First-principles data

Q: What does MACE-MPA-0 (machine-learned potential) give for Cu substituting for Mg in Be3MgO4 (I-42m) (1 in 8)?
A: The energy of substitution is 4.5 eV.

Q: What does DFT (r2SCAN) give for AlGaCu₂O₄ (C2/m) (+2.4% biaxial strain in the (101̄0) plane)?
A: The calculated widest DOS gap near the Fermi level EF is 1.425 eV and the calculated HOMO-LUMO gap is 1.425 eV.
As measured, unstrained CuAl0.5Ga0.5O2 (alloy, R-3m) has a band gap of 2.84 eV (optical absorption).

Task: estimate the DFT (LDA) result for a sheet of FeCl2 (R-3m) (3 layers).
Answer: density of states N(E) averaged over approximately EF ± 0.2 eV 0.834 states/eV per atom, spin polarisation near the Fermi level -100 % and maximum site-projected spin moment 3.482 μ_B

Task: estimate the DFT (PBEsol) result for the lithium indium oxide (112̄0) surface (R3̄m) (4.8-Å-thick slab).
Answer: γ_surf 1.5 J/m2

Q: What does HSE06@PBE give for the ZnYAsO (100) surface (P4/nmm) (7.9-Å-thick slab)?
A: The calculated electronic band gap is 1.6 eV.
In experiments on bulk ZnYAsO (P4/nmm), the band gap is 1.9 eV (optical).

Q: What does DFT (PBE) give for a Ti dopant on a Zr site (Ti_Zr) in CuAl2-type NiZr₂ (1 out of 16)?
A: The cell parameter a is 6.478 Å, the unit-cell parameter c is 5.217 Å, the doped-site bond distance d_avg, averaged over the 15 nearest neighbours is 3.122 Å and the relative change in volume per atom is -1.138 %.

Q: What does DFT (LDA) give for neutral antisite Al on the In sublattice (Al_In) in AlGaIn₂As₄ (P4̄2m) (32-atom cell, chemical potentials of the pure elements) (remark: doubtful: it includes the strain energy of another functional's geometry)?
A: The formation energy E_f is -0.3 eV.

Q: What does DFT (LDA) give for the SnZnCa₂ (010) surface (Amm2) (4.4-Å-thick slab) (remark: doubtful)?
A: The density of states N(E) averaged over approximately EF ± 0.2 eV is 0.230 states/eV per atom.

Task: estimate the HSE06@PBE result for a 2D sheet of GaInSSe (Cm) (2 monolayers) (remark: doubtful).
Answer: electron affinity (EA) 4.0 eV

Task: estimate the DFT (r2SCAN) result for a (100) slab of NiPdGeSi (thickness t ≈ 8 Å (ordered-cell indices), Zr substitution at the outermost Ge sites).
Answer: density of states N(E) averaged over approximately EF ± 0.2 eV 0.265 states/eV per atom

Task: estimate the HSE06@PBE result for the SnSi₃ (112̄0) surface (R3m) (slab thickness 8.1 Å, H-passivated).
Answer: calculated electronic band gap 1.8 eV

Task: estimate the DFT (r2SCAN) result for SnPbSi2Ge4 (Cm).
Answer: modulus of rigidity (Hill average) 42.54 GPa, aggregate Young's modulus Y (VRH) 104.0 GPa, ω_max(Γ) of the simulation cell 386.0 1/cm, Poisson's ratio (Voigt–Reuss–Hill average) 0.222, polycrystalline longitudinal elastic wave velocity vl 4.644 km s⁻¹ and isotropic aggregate VS 2.777 km s⁻¹

Task: estimate the SevenNet-0 (machine-learned potential) result for a 2D sheet of Fe₄Se₃S (remark: doubtful: the cell and its end members may not have kept one structure).
Answer: ΔE_mix vs. isostructural 2D FeS and 2D FeSe -13.08 meV atom⁻¹

Q: What does rSCAN give for Nb₂CAs MAX phase (P6₃/mmc)?
A: The density of states N(E) averaged over approximately EF ± 0.4 eV is 0.341 states/eV per atom.

Q: What does SevenNet-0 (machine-learned potential) give for PbBa₂As₂O₈ (P1)?
A: The E_form is -2.0 eV/atom.

Task: estimate the DFT (LDA) result for NiPtW (Imm2) (remark: doubtful: it includes the strain energy of another functional's geometry).
Answer: E_form -0.3 eV/atom